DFT results

double perovskite NaLa2TaO6, (100) in-plane biaxial strain of +0.8%; PET-OMat-S (machine-learned potential); volume per atom 14.4 Å^3/atom
Ga1 Mn1 Ni6 (space group P4/mmm), ε_[001] = -0.8%, uniaxial; PBEsol; net magnetic moment μ 0.63 Bohr magnetons per atom
CrSi (chromium monosilicide) (space group P213); vdW-DF2; electronic DOS in a window of about ±0.2 eV centered on the Fermi energy 1.045 states/eV per atom
Sc5OsPd4 (space group P4/mmm); r2SCAN; bulk modulus K 129 GPa
Rb3MnO4 (space group I-42m), at 1 GPa; DD-r2SCANH; net magnetic moment μ 0.25 Bohr magnetons per atom
Sc3 Sn1 (space group Pm-3m); PET-OMat-S (machine-learned potential); modulus of rigidity (Hill average) 35.11 GPa; E_VRH 88.30 GPa; elastic stiffness coefficient c11 93.43 GPa; elastic stiffness coefficient c12 44.29 GPa; elastic stiffness coefficient c44 44.60 GPa; VRH Poisson's ratio 0.257
Al2 Ba1 O6 Ti1 (space group R-3), 67% unlike-species pairs, R-3 ordering; MACE-MPA-0 (machine-learned potential); volume per atom 14.0 Å^3/atom
Ir3 W1 (space group Pm-3m); r2SCAN; volume per atom 14.5 Å^3/atom; vs measured: Ir3 W1 (P63/mmc): volume 14.35 Å³/atom (diffraction)
Co2 Fe1 Rh1 (space group P4/mmm); PET-OMat-S (machine-learned potential); modulus of rigidity (Hill average) 73.86 GPa; E_VRH 184.0 GPa; elastic stiffness coefficient c11 171.2 GPa; elastic stiffness coefficient c12 105.3 GPa; elastic stiffness coefficient c13 91.29 GPa; elastic stiffness coefficient c33 167.8 GPa
Na2IrF6 (disodium hexafluoroiridate) (space group P-31m), (0001) in-plane biaxial strain of +1%; PBEsol; electronic DOS in a window of about ±0.2 eV centered on the Fermi energy 0.840 states/eV per atom; spin polarization P close to the Fermi level -98.08 %; max. atomic spin moment ms 0.554 μB; elastic strain energy 0.487 meV/atom; mean biaxial stress (tension positive) 0.551 GPa
Cr4WC4N (space group R-3m); TM; electronic DOS in a window of about ±0.2 eV centered on the Fermi energy 0.666 states/eV per atom; spin polarization P close to the Fermi level 50.00 %; max. atomic spin moment ms 2.261 μB
Mn1 Sc1 Si1 (space group Pnma); r2SCAN; net magnetic moment μ 0.00 Bohr magnetons per atom
Y2SiO5 (yttrium monosilicate) (space group Pnma); PBEsol; volume per atom 14.8 Å^3/atom; vs measured: Y2SiO5 (C2/c): volume 13.83 Å³/atom (diffraction)
As2 Ca2 Cl2 O1 Ti2 (space group I4/mmm), (001) in-plane biaxial strain of -1.5%; PBEsol; volume per atom 18.2 Å^3/atom
NbPdSi (space group Pnma), -1% uniaxial strain along [100]; r2SCAN+D3(BJ)+SOC; volume per atom 14.8 Å^3/atom
Nb6FeBi2 (space group P-62m), -4.5% biaxial strain in the (11-20) plane, other dimensions held; r2SCAN; electronic DOS in a window of about ±0.2 eV centered on the Fermi energy 0.626 states/eV per atom; elastic strain energy 92.52 meV/atom; mean biaxial stress (tension positive) -19.63 GPa